Crystal	Space group	Case	Method	Remark	Result	measured
RuAl3	P42/mnm	B substituting for Al (9-fold site), 1 in 24	HSE	-	calculated largest gap near EF 0.282 eV; calculated ε(lowest unoccupied) − ε(highest occupied) 0.282 eV	-
MgTa2O6	P42/mnm	-	r²SCAN	-	calculated largest gap near EF 3.397 eV; calculated ε(lowest unoccupied) − ε(highest occupied) 3.397 eV	optical gap 4.28 eV (at an unstated temperature, from the absorption edge in transmission, on a single crystal)
tetragonal In2CdO4	No. 141	substitutional Nb on the In site, site fraction 1/8	HSE	doubtful: the moment doesn't fit the electron count, so bands are partly filled on this k-mesh	calculated largest gap near EF 2.390 eV; calculated ε(lowest unoccupied) − ε(highest occupied) 0.000 eV; net spin magnetic moment per cell 1.25 Bohr magnetons; maximum local spin moment 0.816 Bohr magnetons	-
pyrite-type PbO2	Pa-3	Mn substituting for Pb, 1 in 8	r2SCANh	-	calculated largest gap near EF 0.474 eV; calculated ε(lowest unoccupied) − ε(highest occupied) 0.474 eV; net spin magnetic moment per cell 3 Bohr magnetons; maximum local spin moment 2.852 Bohr magnetons	undoped PbO2 (β, P42/mnm): optical gap 1.7 eV
orthorhombic Rb2As3	No. 69	-	DD-r2SCANH	-	calculated largest gap near EF 1.468 eV; calculated ε(lowest unoccupied) − ε(highest occupied) 1.468 eV	-
orthorhombic Al4Ga2InP7	No. 44	neutral antisite Ga on the P sublattice (site 2 of 7), 28-atom host supercell	r2SCAN+rVV10	doubtful: the moment doesn't fit the electron count, so bands are partly filled on this k-mesh	calculated largest gap near EF 0.460 eV; calculated ε(lowest unoccupied) − ε(highest occupied) 0.000 eV	-
rhombohedral AlGa7P4As4	No. 160	neutral antisite As on the P sublattice (site 2 of 4), 48-atom host supercell	HSE	-	calculated largest gap near EF 1.972 eV; calculated ε(lowest unoccupied) − ε(highest occupied) 1.972 eV	-
trigonal Zn6CdMgO8	No. 156	neutral antisite Mg on the Zn sublattice (site 1 of 2), 32-atom host supercell	HSE	-	calculated largest gap near EF 2.554 eV; calculated ε(lowest unoccupied) − ε(highest occupied) 2.554 eV	-
MnGa2Se4	I-4	-	r²SCAN	-	calculated largest gap near EF 1.667 eV; calculated ε(lowest unoccupied) − ε(highest occupied) 1.667 eV	optical gap 2.5 eV (at 298 K, from a Tauc plot of absorption, on a single crystal)
Ni2VPO7	Cm	neutral V-on-Ni antisite, 33-atom cell	HISS	-	calculated largest gap near EF 3.295 eV; calculated ε(lowest unoccupied) − ε(highest occupied) 3.295 eV; net spin magnetic moment per cell 13 Bohr magnetons; maximum local spin moment 1.795 Bohr magnetons	-
monoclinic ZrHfGe2O8	No. 6	neutral antisite Zr on the Hf sublattice, 48-atom host supercell	HSE	-	calculated largest gap near EF 3.902 eV; calculated ε(lowest unoccupied) − ε(highest occupied) 3.902 eV	-
trigonal RuZrI6	No. 157	-	r2SCAN50	-	calculated largest gap near EF 5.169 eV; calculated ε(lowest unoccupied) − ε(highest occupied) 5.169 eV	-
rhombohedral TiLi2TeO6	No. 146	-	HSE	-	calculated largest gap near EF 4.066 eV; calculated ε(lowest unoccupied) − ε(highest occupied) 4.066 eV	TiLi2TeO6 (Pnn2): band gap 3.67 eV
monoclinic Al4In3P6As	No. 8	-	HSE	-	calculated largest gap near EF 2.161 eV; calculated ε(lowest unoccupied) − ε(highest occupied) 2.161 eV	-
Hg6S2Se3Te	P-4m2	neutral Hg vacancy (site 2 of 3), 24-atom cell	GW (G0W0@r2SCAN)	-	calculated largest gap near EF 0.572 eV; calculated ε(lowest unoccupied) − ε(highest occupied) 0.572 eV	-
InAlP2	Pm	Pb substituting for In (site 3 of 3), 1 in 6	r²SCAN	-	calculated largest gap near EF 0.375 eV; calculated ε(lowest unoccupied) − ε(highest occupied) 0.000 eV	Al0.5In0.5P (alloy, F-43m): smallest direct gap 2.61 eV (film, 6e+17 carriers per cm³, p-type cladding layer in laser structure, photoreflectance)
rhombohedral AlCrIn2O6	No. 146	substitutional Hg on the Al site, site fraction 1/4	GGA-PBEsol	-	calculated largest gap near EF 0.363 eV; calculated ε(lowest unoccupied) − ε(highest occupied) 0.000 eV	-
monoclinic ZnLiCl3	No. 12	-	HSE06+D3(BJ)	-	calculated largest gap near EF 5.924 eV; calculated ε(lowest unoccupied) − ε(highest occupied) 5.924 eV	-
rutile GeO2	P42/mnm	Se substituting for Ge, 25% Se	HISS	-	calculated largest gap near EF 3.436 eV; calculated ε(lowest unoccupied) − ε(highest occupied) 3.436 eV	undoped GeO2 (rutile, P42/mnm): band gap 4.68 eV (10 K, optical absorption)
thortveitite (Sc2Si2O7)	-	substitutional Ni on the Sc site, site fraction 1/6	DD-r2SCANH	doubtful: the run may have ended in a false, metastable or unconverged electronic or spin state	calculated largest gap near EF 3.658 eV; calculated ε(lowest unoccupied) − ε(highest occupied) 2.000 eV; net spin magnetic moment per cell 1 Bohr magnetons; maximum local spin moment 1.354 Bohr magnetons	-
LuO2	C2/m	Se substituting for O (next to 1 O), 1 in 16	HSEsol	-	calculated largest gap near EF 4.434 eV; calculated ε(lowest unoccupied) − ε(highest occupied) 4.434 eV	-
tetragonal Zn2HgCdS4	No. 82	neutral vacancy on the Cd sublattice, 32-atom host supercell	HSE	doubtful: the moment doesn't fit the electron count, so bands are partly filled on this k-mesh	calculated largest gap near EF 1.692 eV; calculated ε(lowest unoccupied) − ε(highest occupied) 0.000 eV; net spin magnetic moment per cell 1.75 Bohr magnetons; maximum local spin moment 0.246 Bohr magnetons	-
MoWS3Se	-	neutral vacancy on the Se sublattice in a sheet, 36-atom host supercell	r2SCAN+SOC	-	calculated largest gap near EF 1.174 eV; calculated ε(lowest unoccupied) − ε(highest occupied) 1.174 eV	-
α-Si3N4	No. 159	substitutional Nb on the Si site (site 2 of 2), site fraction 1/24	GGA-PBEsol	doubtful: the cell isn't fully relaxed	calculated largest gap near EF 2.662 eV; calculated ε(lowest unoccupied) − ε(highest occupied) 0.120 eV	undoped Si3N4 (P31c): optical gap 5.6 eV (powder, diffuse reflectance edge)
chalcopyrite CdSnP2	I-42d	-	r²SCAN	-	calculated largest gap near EF 0.785 eV; calculated ε(lowest unoccupied) − ε(highest occupied) 0.785 eV	band gap 1.17 eV (chalcopyrite)
tetragonal TiCu4Te4	No. 121	neutral Li interstitial, 36-atom host supercell	HSE	-	calculated largest gap near EF 1.474 eV; calculated ε(lowest unoccupied) − ε(highest occupied) 0.000 eV	-
trigonal PdLi2Br6	No. 162	-	HSE06+D3(BJ)	-	calculated largest gap near EF 2.021 eV; calculated ε(lowest unoccupied) − ε(highest occupied) 2.021 eV	-
monoclinic Sn3GeS4Se4	No. 10	substitutional P on the S site (next to 3 Sn), site fraction 1/8	r2SCAN+D3(BJ)	-	calculated largest gap near EF 0.223 eV; calculated ε(lowest unoccupied) − ε(highest occupied) 0.000 eV	-
cubic CuBC4N4	No. 215	-	PBE0	-	calculated largest gap near EF 5.617 eV; calculated ε(lowest unoccupied) − ε(highest occupied) 5.617 eV	-
monoclinic AlScN2	No. 10	substitutional Si on the Al site (site 1 of 3), site fraction 1/8	HSE	-	calculated largest gap near EF 2.002 eV; calculated ε(lowest unoccupied) − ε(highest occupied) 0.000 eV	-
rhombohedral KIBr2	No. 166	-	HSE	-	calculated largest gap near EF 3.038 eV; calculated ε(lowest unoccupied) − ε(highest occupied) 3.038 eV	-
rhombohedral Zn2CdBeS4	No. 160	neutral antisite Zn on the Be sublattice, 32-atom host supercell	r2SCAN+rVV10	-	calculated largest gap near EF 2.208 eV; calculated ε(lowest unoccupied) − ε(highest occupied) 2.208 eV	-